Calculated properties

| Crystal | Space group | Case | observed | Theory | Remark | Result |
|---|---|---|---|---|---|---|
| SrGaH₅ | F4̄3m | - | - | HSE06 | - | calculated band gap 3.82 eV |
| CsYIn₂Br₆ | R3 | - | - | LDA | doubtful: it relaxed to a cell whose proportions differ from the given one's by over 8% | average volume per atom 34.7 Å^3/atom |
| Cr₃MnGa₂ | P4mm | - | - | r2SCAN+SOC | - | calculated band gap 0.00 eV |
| nickel monosilicide (NiSi) | P4/nmm | - | NiSi (Pnma): band gap 0 eV (metallic, no gap) | LDA | - | calculated band gap 0.00 eV |
| CaInGaTe₂S₂ | P1 | - | - | PET-MAD-S 1.6 (machine-learned potential) | - | modulus of rigidity (Hill average) 12.88 GPa; polycrystalline Young's modulus (Hill) 32.42 GPa; VRH Poisson's ratio 0.259; polycrystalline longitudinal elastic wave velocity vl 3.021 km/s; polycrystalline transverse sound velocity 1.723 km/s; elastic-constant Debye temperature TD 184.0 K |
| FeAgNi | I4mm | with the lattice vectors of FeRhNi | - | PBEsol | - | mean nearest-neighbour (NN) spacing 2.440 angstrom; ⟨d⟩ from the Ag site to its 12 NNs 2.620 angstrom |
| Li2PtGa | F-43m | - | volume 13.97 Å³/atom (diffraction) | AM05 | - | average volume per atom 13.4 Å^3/atom |
| NiZnAl | P4₂/mmc | - | - | SevenNet-0 (machine-learned potential) | - | modulus of rigidity (Hill average) 33.57 GPa; polycrystalline Young's modulus (Hill) 91.05 GPa; elastic modulus C11 170.4 GPa; elastic modulus C12 51.82 GPa; elastic modulus C13 86.25 GPa; elastic modulus C33 162.4 GPa |
| SiGe₃C₄ | P4̄3m | - | - | r2SCAN | - | orientation-averaged phonon thermal conductivity at 300 K 183.0 W/m-K |
| B₂NP | I4̄2d | uniaxially strained by +2% along [100] | - | r2SCAN-L | - | strain-induced change in total energy 4.660 meV per atom; axial stress under uniaxial loading (tensile positive) 8.990 GPa |
| Sr7CaN4 | R3m | - | - | r2SCAN | without LO-TO splitting | highest phonon wavenumber at q = 0 (without LO–TO splitting) 423 cm-1 |
| In3Ga4As7 | R3m | - | - | PBEsol | - | modulus of rigidity (Hill average) 33.15 GPa; polycrystalline Young's modulus (Hill) 84.30 GPa; elastic modulus C11 109.3 GPa; elastic modulus C12 38.90 GPa; elastic modulus C13 33.35 GPa; elastic modulus C33 123.6 GPa |